1. MnP-type PtGe (Pnma): r²SCAN, corrected for spin-orbit coupling enthalpy of formation -0.4 eV/atom; vs measured: formation enthalpy -90.79 kJ/mol (direct synthesis calorimetry)
2. delafossite AgInO2 (R-3m): r2SCAN enthalpy of formation -1.2 eV/atom